AM05 run on rhombohedral AlSc3O6 in R3 (remark: doubtful) finished: CBM effective mass = 2.54 m_0
EAM (force field) run on tetragonal WFeCo3Cu3 in P-4m2 finished: min. optical phonon freq. at Γ (imag. as negative) = 107.4 cm^-1
AM05 run on cubic AlBiO3 (remark: doubtful) finished: reciprocal of the direction-averaged inverse hole effective mass = 1.211 m_0
r2SCAN run on monoclinic Hf2Nb2Mo2C5 in Cm, +1.6% biaxial strain in the (001) plane finished: longest Nb–X distance (X = first-shell neighbor) = 2.329 angstrom, out-of-plane strain ε⊥ for the (001) orientation = -0.927 %
r2SCAN run on CdTiO3 in Pnma finished: computed lowest direct bandgap = 2.642 eV [expt.: band gap 2.8 eV (powder, diffuse reflectance)]
PBE run on zincblende SiC, -1.5% uniaxial strain along [110] finished: computed lowest direct bandgap = 4.386 eV [expt.: unstrained SiC (3C, F-43m): smallest direct gap 5.8 eV (X5v-X1c critical point transition, assigned with band calculation, reflectivity)]
PBEsol run on V6As5P in P-62m finished: lattice parameter a = 5.547 angstrom, cell parameter along the c axis = 6.469 angstrom, ρ = 6.851 g/cm3, mean nearest-neighbour distance = 2.420 angstrom, shortest V–neighbor distance in the first coordination shell = 2.388 angstrom, longest V–X distance (X = first-shell neighbor) = 2.498 angstrom
PBEsol run on NiMoP in P-62m finished: N(EF) = 0.916 states/eV per atom
HSE06 run on C40 CrSi2 in P6_222 finished: computed energy band gap = 1.2 eV [expt.: band gap 0.35 eV (C40 hexagonal, indirect)]
PBEsol run on CrB-type CaSi, at 8 GPa finished: atomic volume = 21 Å^3/atom [expt.: CaSi (Cmcm) at ambient pressure: volume 24.22 Å³/atom (diffraction)]
PBE run on rhombohedral SnGeS2 in R-3m finished: atomic volume = 22 Å^3/atom
r2SCAN run on orthorhombic La2O3 in Pbcn finished: CBM effective mass = 1.65 m_0